Calculated properties

Experimentally, YAlO3 (Pnma) has a density of 5.37 g/cm³ (perovskite, single crystal). Within DFT-HSE06, YAlO$_{3}$ perovskite is found to have a calculated minimum vertical gap between the valence and conduction bands of 7.46 eV, a calculated band gap in the presence of spin-orbit coupling of 7.42 eV, a D$_{calc}$ of 5.37 g/cc and a decomposition energy ΔE$_{d}$ (compound minus competing phases) of 7 meV/atom. Within DFT-HSE06, As1 Cs1 Se3 (space group P2$_{1}$, No. 4) is found to have a calculated minimum vertical gap between the valence and conduction bands of 2.08 eV. In experiments on Li2CdGeS4 (Pmn21), the band gap is 3.15 eV and the band gap is 3.15 eV. wurtzite-stannite Li$_{2}$CdGeS$_{4}$ was studied in DFT-HSE06, where its calculated minimum vertical gap between the valence and conduction bands equals 3.51 eV and its calculated band gap in the presence of spin-orbit coupling equals 3.49 eV. Within HSE06+D3, Sb2 Se5 Sn2 (space group P$\bar{3}$m1, No. 164) is found to have a calculated minimum vertical gap between the valence and conduction bands of 0.27 eV, a calculated band gap in the presence of spin-orbit coupling of 0.20 eV, a D$_{calc}$ of 6.27 g/cc and a decomposition energy ΔE$_{d}$ (compound minus competing phases) of 35 meV/atom. Within DFT-HSE06, Ho$_{2}$Ti$_{2}$O$_{7}$ pyrochlore (remark: 4f levels left out) is found to have a calculated minimum vertical gap between the valence and conduction bands of 4.49 eV and a calculated band gap in the presence of spin-orbit coupling of 4.48 eV. Ni2 O6 Sb1 Sc1 (space group R3, No. 146) was studied in DFT-r2SCAN, where its calculated minimum vertical gap between the valence and conduction bands equals 2.74 eV. Within DFT-HSE06, Nb2Sb4O11 (space group P-1) is found to have a calculated minimum vertical gap between the valence and conduction bands of 3.52 eV. Within DFT-HSE06, AgAlTeS (space group Cc) is found to have a calculated minimum vertical gap between the valence and conduction bands of 2.41 eV, a calculated band gap in the presence of spin-orbit coupling of 2.34 eV, a D$_{calc}$ of 4.75 g/cc and a decomposition energy ΔE$_{d}$ (compound minus competing phases) of 41 meV/atom.